DFT results

V3Mn2Co [P4/mmm] by r²SCAN (remark: doubtful: the cell isn't fully relaxed) -> net moment 0.36 μB per atom
MgZn2SeTeS [Cm, no. 8] by GGA-PBEsol (remark: doubtful) -> mean electronic relative permittivity 6.741, long-wavelength refractive index (mean over directions) 2.596
FeNiP [P-62m, no. 189], sheared by +5.4% between the [11-20] and [0001] axes by PBEsol+DMFT -> largest lasting moment of a d shell in the paramagnet 1.179 μB, largest instantaneous moment of a d shell 2.030 μB, mass enhancement of the quasiparticles 2.782
ordered Ti4FeZn0.5Cd0.5 [I4/mmm, no. 139] by MS-PBEl -> density of states within about 0.4 eV of the Fermi level 0.719 states/eV per atom
NiYSe [Amm2] by r²SCAN -> volume 18.1 Å³ per atom
LaCoH6 [R-3m, no. 166], (0001)-plane biaxial strain: -1.5%, cell clamped out of plane by GGA-PBEsol -> static permittivity 26.3
TaNb3AsN3 [Pmm2, no. 25] by GGA-PBEsol -> bulk modulus 264 GPa
TiCu2 [Fd-3m, no. 227] by EAM (force field) -> bulk modulus 127 GPa
MnAg2AuS4 [I-42m, no. 121], under biaxial strain of +1% in the (001) plane by GGA-PBEsol -> density of states within about 0.2 eV of the Fermi level 0.372 states/eV per atom, spin polarisation near the Fermi level 66.52 %, largest spin moment on one atom 1.999 μB, energy relative to the unstrained cell 0.475 meV/atom, mean in-plane stress, positive in tension 0.408 GPa
WC-type ZrS [P-6m2], +2% biaxial strain in the (10-10) plane by r²SCAN+SOC -> volume 18.3 Å³ per atom [observed: unstrained ZrS (P4/nmm): volume = 19.88 Å³/atom (diffraction)]
BaPdAlIn [R3m, no. 160] by r²SCAN -> volume 27.2 Å³ per atom
Pd3CuNi2In6 [R-3, no. 148], keeping the Pd3CuAu2In6 lattice by DFT-LDA -> density of states within about 0.4 eV of the Fermi level 0.458 states/eV per atom
Ba2LaBiO6 [C2/m] by HSE -> volume 16.9 Å³ per atom
Cs2ThBr5I [I4mm, no. 107] by r²SCAN+D3(BJ) -> mean electronic relative permittivity 3.128, long-wavelength refractive index (mean over directions) 1.768, birefringence (extraordinary less ordinary index) 0.023
FeMnO3 [R-3] by GGA-PBEsol -> lowest optical phonon at the zone centre (negative if imaginary) 167.0 cm⁻¹
YPdHgGe2 [F222, no. 22] by r²SCAN -> density of states within about 0.4 eV of the Fermi level 0.252 states/eV per atom, highest zone-centre vibration of the computed cell 275.7 cm⁻¹